DFT results

1. NaTlO2 in R-3m: HSE06 calculated Eg (direct) 1.95 eV
2. LaThAl4 in P6/mmm, H_i: r2SCAN H–host binding energy for a single guest atom 0.56 eV, relaxation volume of one H interstitial -1.4 Å³, Δμ_tot of the cell upon incorporation of a single H atom 0.00 Bohr magnetons
3. PbCl2 in Fm-3m: r2SCAN K0 42 GPa; vs experiment: PbCl2 (Pnma): bulk modulus = 34 GPa (powder, high-pressure XRD equation of state)
4. NaLi4 in R-3m: LDA crystal density 0.77 g/cm³, DOS(EF) 0.49 per eV per atom
5. Sn in Si(001) at +3% strain under Br at Δμ = 0 eV: r2SCAN clearing potential Δμ_clear -1.11 eV, distance in μ from phase coexistence 1.1 eV
6. PtS in P42/mmc: r2SCAN calculated band gap 0.79 eV; vs experiment: band gap = 0.64 eV (tetragonal, B17, polycrystal, thermal gap, p-type)
7. Sr3Ga2O5Se in P4/mmm: HSE06 calculated Eg (direct) 1.76 eV
8. (001) BaRhGa surface in P4/nmm: PBE WF 2.11 eV
9. Sr2CuSi in P63/mmc: r2SCAN+rVV10 enthalpy of formation -0.35 eV/atom
10. Ge impurity in Al45Ga1B2N48: HSE (32% exact exchange) with Kumagai-Oba charge correction (+/−) level depth 0.627 eV, defect correlation energy U -0.328 eV, E_opt 2.21 eV
11. 3C-SiC in F-43m, (110) surface, atoms: as cut: r2SCAN+rVV10 ionisation energy I at the semilocal level 6.10 eV, semilocal EA 4.42 eV; vs experiment: SiC (3C, F-43m): electron affinity = 3.8 eV; SiC (cubic, F-43m): ionisation energy = 7 eV (photoemission threshold)
12. YbC6 in P63/mmc: r2SCAN+rVV10 crystal density 5.73 g/cm³, formation energy with respect to competing phases 53 meV atom⁻¹, cohesive energy of the solid 7.01 eV/atom, DOS(EF) 0.25 per eV per atom
13. epsilon-Cu3Sb in Pmmn: r2SCAN enthalpy of formation 0.10 eV/atom; vs experiment: Cu3Sb (phase not stated): formation enthalpy = -2.5 kcal/mol, or -0.0271 eV/atom (298 K)
14. Ca2HgN2 in I4/mmm, neutral V_N, N-rich conditions: r2SCAN+rVV10 ΔEf 0.32 eV
15. CuAlO2, doped with 10^18.5 cm⁻³ Be, grown at 880 °C with anion share 1 and copper share 1: VASP (PBEsol with hybrid band edges) log10 of the number of compensating elementary charges per cm³ 17.31, chemical potential excess over saturation 0.409 eV
16. chalcopyrite AgAlSe2 in I-42d: HSE06 calculated Eg (direct) 2.34 eV; vs experiment: band gap = 2.55 eV
17. HfO2: polar orthorhombic HfO2 with 1 C, 1 Ti and 1 H added, and 1 Hf removed, in charge state +1, structure 684fce: our DFT code (PBEsol) energy change from the start -1.72 eV
18. (101) SmNiGe surface in Pnma, nonmagnetic calculation: r2SCAN WF 2.78 eV
19. (11-20) Al3BPN3 surface in P3m1: r2SCAN surface formation energy 1.98 J m-2
20. Ba3GeO5 in P4/ncc: r2SCAN enthalpy of formation -2.74 eV/atom
21. BaYAgTe3 in Cmcm: r2SCAN+rVV10 mean atomic volume 32.0 A^3/atom; vs experiment: volume = 31.42 Å³/atom (diffraction)
22. YRh3B2 in P6/mmm: r2SCAN enthalpy of formation -0.77 eV/atom
23. BaSrPtSb in F-43m: r2SCAN+rVV10 crystal density 7.43 g/cm³, formation energy with respect to competing phases 355 meV atom⁻¹, cohesive energy of the solid 4.07 eV/atom, DOS(EF) 0.86 per eV per atom
24. Cs6LaSc(AsO4)4 in P2/c: r2SCAN magnetic moment per atom 0.00 μ_B/atom
25. Th2PtGe2As in Imm2: r2SCAN+rVV10 magnetic moment per atom 0.00 μ_B/atom
26. Cs2LiScBr6 in Fm-3m: r2SCAN with spin-orbit coupling, ΔSCF scaled to measurement E_abs(Bi³⁺, A band) 3.28 eV
27. NpCoSb2 in P4/nmm: r2SCAN maximum local magnetic moment 3.73 Bohr magnetons, μ0M 0.00 T, magnitude of the spin polarisation P at the Fermi energy 0.0 %, lowest energy among non-FM spin configurations, referenced to FM -91 meV per magnetic atom
28. Ni3RhGa3Ge in R3: r2SCAN magnetic moment per atom 0.00 μ_B/atom
29. Cs2W2O7 in C2/c: r2SCAN crystal density 5.07 g/cm³, formation energy with respect to competing phases 62 meV atom⁻¹, cohesive energy of the solid 5.71 eV/atom
30. IF5 in I4mm: r2SCAN VB1–VB2 splitting at the VBM 1.17 eV, smallest splitting between the lowest and next conduction bands near the conduction band minimum 1.29 eV, minimum VB1–VB2 splitting over states near the VBM 1.04 eV
31. BaScSn in I4/mmm: PBE crystal density 4.81 g/cm³, formation energy with respect to competing phases 51 meV atom⁻¹, cohesive energy of the solid 3.62 eV/atom, DOS(EF) 0.38 per eV per atom
32. (0001) corundum-type Ga2O3 surface: r2SCAN surface formation energy 1.23 J m-2